ScGa3B3 [R3m] (lattice parameters set to GdGa3B3 values) was studied in PBEsol, where its density of states N(E) averaged over approximately E_F ± 0.2 eV equals 0.439 states/eV per atom. Ga5NP4 [R3m] was studied in PBE, where its formation energy per atom equals -0.29 eV per atom. Within PBE, Hf2NbN3 [P-3m1] is found to have a density of states N(E) averaged over approximately E_F ± 0.2 eV of 0.315 states/eV per atom. AsVSe4 [P-6m2] (lattice parameters set to SbVSe4 values) was studied in LDA, where its density of states N(E) averaged over approximately E_F ± 0.2 eV equals 0.504 states/eV per atom, its spin polarization near E_F equals -26.09 % and its largest local spin magnetic moment μ_spin equals 0.857 Bohr magnetons. Within HSE06@PBE, GeSiO4 [Cm] (-3% biaxial strain in (100), no Poisson relaxation) is found to have a theoretical minimum direct band gap of 6.381 eV. As measured, Ga2O3 (C2/m) has a formation enthalpy of -1080 kJ/mol (298 K). alpha-Ga2O3 [R-3c] was studied in SevenNet-l3i5 (machine-learned potential), where its formation energy per atom equals -1.82 eV per atom. ZrWS4 [Pc] was studied in r2SCAN, where its average volume per atom equals 19.3 Å^3/atom. Within LAK, MgAuN [F-43m] is found to have an average volume per atom of 14.7 Å^3/atom. Pt3In7 [Im-3m] was studied in r2SCAN (remark: doubtful), where its density of states N(E) averaged over approximately E_F ± 0.4 eV equals 0.263 states/eV per atom. CsYHgSe3 [Cmcm] (+2% biaxial strain in (001), no Poisson relaxation) was studied in r2SCAN, where its conduction-band effective mass equals 0.27 m_e. Ge2SeTe [Cm] was studied in HSE06@PBE, where its theoretical minimum direct band gap equals 0.952 eV. In experiments on Si0.75Ge0.25 (diamond-type random alloy, Fd-3m), the highest zone-centre phonon is 502 cm⁻¹ (film, 300 K, Raman scattering). Within GFN1-xTB (tight binding), GeSi3 [P3m1] (remark: without LO-TO splitting) is found to have an ω_max(Γ) of 445 cm^-1. Within MACE-MPA-0 (machine-learned potential), Sr2TiNbO6 [P4/mmm] (-0.8% axial strain in the [100] direction) is found to have an average volume per atom of 12.9 Å^3/atom. YInAl2N4 [C2/m] was studied in PET-OMAD-S (machine-learned potential), where its average volume per atom equals 10.8 Å^3/atom. SnGe [F-43m] was studied in r2SCAN (remark: doubtful: it includes the strain energy of another functional's geometry), where its ΔE relative to I-4m2 equals -239.7 meV atom⁻¹. Y2TaNbO8 [C222] was studied in HSE06@PBE, where its theoretical band-gap energy equals 4.01 eV. Within rev-vdW-DF2, CaSnCdO3 [P4mm] (lattice parameters set to CaSnZnO3 values) is found to have a density of states N(E) averaged over approximately E_F ± 0.4 eV of 0.093 states/eV per atom. Within PBE, LuGa3O6 [Cm] is found to have an average volume per atom of 12.6 Å^3/atom. Within HSE06@PBE, a sheet of BiSb5Te9 (+2% uniaxial strain in its plane, at right angles to a shortest lattice vector) is found to have a theoretical band-gap energy of 0.95 eV. Within rVV10, SnHgSeTe [Pm] (+1.6% biaxial strain in the (100) plane) is found to have a lattice parameter a of 4.265 Å, a unit-cell parameter b of 4.399 Å, a c-axis lattice parameter of 12.73 Å, a density of 7.311 g/cm3, a mean NN distance of 2.943 Å and a minimum first-shell coordination distance d_min of Te of 3.028 Å. NiSc [Pm-3m] was studied in r2SCAN (remark: doubtful: the k-mesh, or the interpolation on it, may be too coarse), where its density of states N(E) averaged over approximately E_F ± 0.2 eV equals 0.619 states/eV per atom. Ge3Si [P63mc] (ε_biax = -2.4% in the (0001) plane) was studied in PBEsol, where its lattice parameter a equals 3.871 Å, its c-axis lattice parameter equals 13.12 Å, its density equals 4.798 g/cm3, its mean NN distance equals 2.389 Å, its minimum first-shell coordination distance d_min of Si equals 2.380 Å and its d_max from Si to its first coordination shell equals 2.393 Å. Li2VNbO6 [R3] was studied in MS2, where its theoretical minimum direct band gap equals 2.900 eV. Hg2SeTe [R3m] was studied in PET-MAD-S 1.6+D3(BJ) (machine-learned potential), where its average volume per atom equals 32.0 Å^3/atom.